DFT results

Ru₄SiP [Pmc2₁], (100) surface plane by RPBE -> ΔE_N (RPBE) -0.51 eV, ΔE_O (RPBE) -0.03 eV, difference in energy of adsorption (N minus O) at the GGA-RPBE level -0.48 eV
NbCd3 [Pm-3m] by PBEsol -> enthalpy of formation 0.10 eV/atom
GaN: GaN with 3 Be and 2 H added, and 3 Ga removed, in charge state −1, structure 667df3 by our DFT code (PBEsol) -> energy relative to the starting structure -0.39 eV
Σ3(112) V boundary containing Cl solute by VASP (PBEsol) -> γGB -0.135 J m-2, energy of segregation -0.391 eV per solute, segregation energy of the least strongly bound solute atom -0.391 eV, eGB 0.582 Å
potassium calcium phosphide KCaP [Pnma] by an estimate of Eu²⁺'s light (r²SCAN+U ΔSCF and a learned potential's force constants, scaled to measurement) -> estimated Eem(Eu²⁺, 5d → 4f) 1.88 eV
SiC: 4H-SiC with 1 C, 1 O and 1 P added, in charge state −1, structure 5d3a17 by r²SCAN -> energy relative to the starting structure -0.73 eV
La₂CeO₄S [R3̄m] by r²SCAN+U -> ρ_calc 6.15 g cm⁻³, energy relative to the most stable decomposition products 24 meV/atom
crystal of germanium grown at 580 °C with aluminum impurities at a density of 10^20.2 cm⁻³ by our DFT code (r²SCAN) (remark: an upper limit) -> log₁₀ of the charge carried by compensating defects in e per cm³ 12
LaRhIn₂ intermetallic [Cmcm], (112) surface plane by RPBE -> ΔE_C (RPBE) 3.34 eV, *CH₃ adsorption energy ΔE from RPBE 0.82 eV, RPBE adsorption energy difference ΔE_C − ΔE_CH₃ 2.52 eV
ZrBrCl [P3̄m1] by r²SCAN+D4 -> ρ_calc 4.84 g cm⁻³, energy relative to the most stable decomposition products 10 meV/atom
NaAlF₄ (sodium tetrafluoroaluminate) [C2] by r²SCAN -> calculated minimum vertical gap between the valence and conduction bands 7.50 eV
PdAuZnGa intermetallic [P4/nmm] by PBE -> enthalpy of formation -0.36 eV/atom
Rh₅Ir₃AuBe intermetallic [P4mm] by r²SCAN -> calculated band gap Eg 0.00 eV
NbPt2 [Immm] by PBE -> net magnetization 0.00 μ_B/atom
Li3LuI6 [C2] by r²SCAN+rVV10 -> ρ_calc 4.63 g cm⁻³, energy relative to the most stable decomposition products 24 meV/atom, cohesive energy 3.21 eV/atom
Pt₂AuGa intermetallic [P2/m], (001) surface plane by r²SCAN -> workfunction 5.22 eV
2H-YCuO₂, interstitial hydrogen (Hᵢ) by the study of a defect (r²SCAN, against HSE06's band edges) -> defect formation energy E_f (EF at midgap, most favorable chemical potentials) 1.71 eV
NaCuO2 [Cmcm] by r²SCAN -> net magnetization 0.00 μ_B/atom
terbium zirconium phosphide TbZrP₂ [R3̄m] by r²SCAN -> ρ_calc 6.32 g cm⁻³, energy relative to the most stable decomposition products 13 meV/atom, electronic DOS g(EF) 0.39 per eV per atom
Zr5Pt3 [P63/mcm] by r²SCAN -> net magnetization 0.00 μ_B/atom
lutetium scandium gallium oxide Lu₅ScGa₁₀O₂₄ [C2] by r²SCAN -> volume per atom 11.3 Å^3/atom
Ru2VGa [Fm-3m], (110) surface by r²SCAN+rVV10 -> surface energy 2.98 J m-2
gold zirconium nitride AuZr₅N₃ [P4/mmm] by r²SCAN -> volume per atom 15.1 Å^3/atom
crystal of GaAs with zinc doping of 10^20.3 per cm³, thermally annealed at 475 °C following 950 °C growth at anion share 0.6 under hydrogen at 10^−1 bar by VASP (PBEsol with hybrid band edges) -> log10 of the hole concentration in cm⁻³ 20.18, log₁₀ of the charge carried by compensating defects in e per cm³ 19.33, supersaturation expressed as a chemical potential difference -0.0144 eV